## PbSe (Cmcm)
r2SCAN-L results
volume: 30 Å³/atom
measured: PbSe (Fm-3m): volume 28.45 Å³/atom (120 K, diffraction)

## Zn3Cd2MgS6 (P31m)
HSE06 hybrid DFT results
volume: 22 Å³/atom

## gamma-FeLiO2 (I41/amd)
DFT (PBEsol) results
remark: doubtful
volume: 8 Å³/atom

## AgSr2O2Br (R-3m)
HSE06 hybrid DFT results
volume: 23 Å³/atom

## Zn2Pd3AgSi4 (C2)
HSE12 results
volume: 16 Å³/atom

## Pd2Au7 (P-31m)
PET-OMAD-S (machine-learned potential) results
volume: 16 Å³/atom

## Pd6Pt2Nb (C2/m)
DFT (PBEsol) results
volume: 15 Å³/atom

## ZrAg3KS4 (P-43m)
MACE-MPA-0+D3(BJ) (machine-learned potential) results
volume: 27 Å³/atom

## monoclinic GeO2 (P21/c)
PET-OMAD-S (machine-learned potential) results
volume: 9 Å³/atom
measured: GeO2 (P42/mnm): volume 9.23 Å³/atom (diffraction)

## Zn4NiPtScLa (Amm2)
r2SCAN meta-GGA results
volume: 18 Å³/atom

## SnPd2Sc2 (P4/mbm)
SevenNet-0 (machine-learned potential) results
volume: 19 Å³/atom

## CaSr3S4 (Cmmm)
PET-OMat-S (machine-learned potential) results
volume: 27 Å³/atom

## PtLa3Te2 (I4/mmm)
r2SCAN meta-GGA results
volume: 33 Å³/atom

## GaAlPdLaGe (C2)
r2SCAN meta-GGA results
volume: 20 Å³/atom

## Ca3MgAg2Tl6Al3 (F222)
r2SCAN meta-GGA results
volume: 25 Å³/atom

## Mg2Ba3 (P4/mmm)
DFT (PBEsol) results
volume: 43 Å³/atom

## GaAsO4 (C2221)
HSE06 hybrid DFT results
volume: 16 Å³/atom
measured: GaAsO4 (P3121): volume 13.61 Å³/atom (173 K, diffraction)

## HgZn4Se3STe (Pm)
DFT (PBEsol) results
volume: 24 Å³/atom

## WMoGe2Si2 (Amm2)
r2SCAN meta-GGA results
volume: 14 Å³/atom

## In2Ti2N (R-3m)
PET-OMAD-S (machine-learned potential) results
volume: 16 Å³/atom

## PbHgSr (P63mc)
r2SCAN meta-GGA results
volume: 31 Å³/atom

## W2Mo3Al2 (R-3m)
r2SCAN meta-GGA results
volume: 16 Å³/atom

## Nb3N2 (R-3c)
DFT (PBEsol) results
volume: 12 Å³/atom

## Ni2Co4PdPt (Pm)
DFT (PBEsol) results
volume: 12 Å³/atom